First-principles data

We ran r2SCAN+U+rVV10 on Sn2VF8 (space group C2/m) and found that its atomic volume is 15.0 Å3/atom. We ran r²SCAN on Ba8IrAg2Au (space group P2/m) and found that its atomic volume is 48.4 Å3/atom. Experiment gives Sr2Co2O5 (Ima2) a volume of 13.36 Å³/atom (diffraction). We ran r2SCAN+U on Sr2Co2O5 (space group Cm) and found that its atomic volume is 13.9 Å3/atom. When apatite-type barium fluoride phosphate is calculated with r²SCAN, the atomic volume is 16.6 Å3/atom. We ran r²SCAN on Sr3Mg8Zn3 (space group Immm) and found that its atomic volume is 26.9 Å3/atom. We ran r2SCAN+rVV10 on C16H12Cd3N2O16 (space group P-1) and found that its atomic volume is 10.0 Å3/atom. When NaLaI4 (space group P2/m) is calculated with r2SCAN+rVV10, the atomic volume is 41.9 Å3/atom. When Pd2SnTe3 (space group P-3m1) is calculated with r2SCAN+rVV10, the atomic volume is 24.3 Å3/atom. When Ta3W (space group P4/mmm) is calculated with r²SCAN, the atomic volume is 17.4 Å3/atom. When Na3LiSn2O6 (space group C2/m) is calculated with r²SCAN, the atomic volume is 11.6 Å3/atom. When K2TlCuCl6 (space group I4/m) is calculated with r2SCAN+rVV10, the atomic volume is 25.3 Å3/atom. When Ti5FeRh4 (space group P4/mmm) is calculated with r²SCAN, the atomic volume is 14.5 Å3/atom. Measurements on Li2O2 (P63/mmc) find a volume of 8.47 Å³/atom (diffraction). When dilithium peroxide (space group Cmce) is calculated with r²SCAN, the atomic volume is 8.5 Å3/atom. We ran r²SCAN on KAc2RuO5 (space group P4/mbm) and found that its atomic volume is 17.2 Å3/atom. We ran r2SCAN+rVV10 on Sr3BiI3 (space group Pm-3m) and found that its atomic volume is 42.5 Å3/atom. When ZrNbBi (space group I4/mmm) is calculated with r²SCAN, the atomic volume is 22.5 Å3/atom.